First-principles data

Compound; Space group; Case; Functional; CBM effective mass [m₀]; measured
MgAl2N2; No. 166; -; PBE+D3; 0.30; -
CaSrSn2O6; No. 225; -; r2SCAN; 0.24; -
La2ScGaO6; Fm-3m; -; PBEsol; 0.60; -
BiSbSe3; No. 12; -; r2SCAN+D3(BJ); 0.19; -
Rb2CsScF6; No. 87; -; r2SCAN; 0.52; -
GaBPSb; No. 160; -; PBEsol+D3(BJ); 0.28; -
Cd3ZnSeTe3; No. 160; at 1.5 GPa; r2SCAN; 0.10; -
CdGe2Cl6; No. 164; -; rev-vdW-DF2; 0.48; -
InGa3O6; No. 8; -; LDA; 0.22; -
BaSrTi2O6; No. 225; (001) plane strained biaxially by +0.5%; r2SCAN; 0.63; -
InGaP2; No. 8; at 1.5 GPa; PBEsol; 0.09; InGaP2 (alloy, F-43m): electron mass = 0.092 m_e (film, optically detected cyclotron resonance)
AlB2N2P; No. 38; -; LDA; 0.34; -